At the r2SCAN+rVV10 level, anti-CdCl2-type Y2C shows a shear modulus G of 31 GPa and an elastic modulus of 80 GPa.
Experiment gives Bi2O2Se (I4/mmm) an ionisation energy of 5.1 eV (n-type, valence band level). According to r2SCAN+rVV10, the (001) surface of Bi2O2Se (I4/mmm) (remark: about 1.1 eV less on a face of like energy) has a semi-local DFT electron affinity (EA) of 4.67 eV and a semilocal ionization energy of 5.53 eV.
According to r²SCAN, Tl2GeO3 (Cmc21) has a D_calc of 7.80 g/cm³, a formation energy with respect to competing phases of 22 meV/atom and a crystal binding energy relative to isolated atoms of 4.08 eV per atom.
According to r²SCAN, Y4Pt3 (I-43d) has a magnetization M of 0.00 μ_B/atom.
According to r²SCAN, 6H-perovskite Ba3NiRu2O9 has a D_calc of 6.73 g/cm³, a formation energy with respect to competing phases of -63 meV/atom and a crystal binding energy relative to isolated atoms of 5.34 eV per atom.
According to r2SCAN+U, the dittmarite-type KMnPO4·H2O(010) surface has an ionisation energy of 3.83 eV.
According to r²SCAN, the Li2BaPt3(0001) surface (P6/mmm) has an electron work function of 2.08 eV.
At the r²SCAN level, Pd5InSe (P4/mmm) shows a cell volume per atom of 16.6 Å³ per atom.
According to RPBE, the Ni6Si2B(11-21) surface (P-62m) has a RPBE adsorption energy of H of -0.56 eV, a RPBE adsorption energy of S of -1.47 eV and a hydrogen adsorption energy minus sulfur adsorption energy calculated with the RPBE functional of 0.91 eV.
According to r²SCAN, CuGa2SbTe2 (I-4m2) has a theoretical band gap Eg of 0.09 eV.
According to r2SCAN+rVV10, Cu3PTe4 (I-42m) has a theoretical band gap Eg of 0.00 eV.
According to r2SCAN+rVV10, against HSE06's band edges, Sn on S's site in MoS2 (P63/mmc) (remark: relaxed again to a volume 9% larger than its try's) has a defect donor level below the conduction band edge of 1.33 eV, an acceptor ionization energy ΔEA from the valence band edge of 0.67 eV and a min(ET − EV, EC − ET) for the deepest defect level of 0.67 eV.
According to r²SCAN, CdIn2GeN4 (Pmn21) has a K0 of 150 GPa.
At the r2SCAN+DMFT at 600 K, paramagnetic level, YIrO4 (P2/c) (double counting: following, kelvin: 600) shows a PM-state E_gap (DMFT) of 0.0 eV.
According to r2SCAN+rVV10, HgInAsSe (R3m) has a magnetization M of 0.00 μ_B/atom.
In the lab, HfO2 (P21/c) shows a volume of 11.53 Å³/atom (diffraction). According to DFT-LDA, monoclinic HfO2 (P21/c) has a cell volume per atom of 11.1 Å³ per atom.
At the HSE06 with spin-orbit coupling where it matters, at 300 K level, Cd2SnSiP4 (I-4) shows a HSE06 hole DOS mass of 0.82 m₀.
At the r2SCAN+rVV10 level, the Cs4BaCl6(12-32) surface (R-3c) shows a γ_surf of 0.26 J/m2.
According to r²SCAN, Li4Zr3S8 (R-3m) has a magnetization M of 0.00 μ_B/atom.
According to band alignment in G0W0 (on r2SCAN's bands), the (110) surface of Ga2TeSe2 (I41md) has an IP (G0W0) of 6.52 eV and a one-shot GW electron affinity at the most stable facet of 3.53 eV.
According to the study of adsorption in HSE06 (starting from r2SCAN's structures), the ZrAuAl2(111) surface (P4/mmm) has a HSE06 adsorption energy of COOH of -1.27 eV, an adsorption energy of COOH relative to that of HCOO at the HSE06 level of 1.467 eV and a HSE06 adsorption energy of HCOO of -2.73 eV.
According to r²SCAN, Gd7YMo12O48 (Cm) has a cell volume per atom of 17.3 Å³ per atom.
At the r²SCAN level, CaTiSe2 (R-3m) shows a maximum local magnetic moment of 1.43 μB, a μ_0M_s of 0.00 T and an energy of the lowest non-ferromagnetic order relative to the ferromagnetic state of -67 meV per magnetic atom.
According to r²SCAN, the (211) surface of Zr4NiZn (I422) (no spin) has a γ_surf of 1.68 J/m2.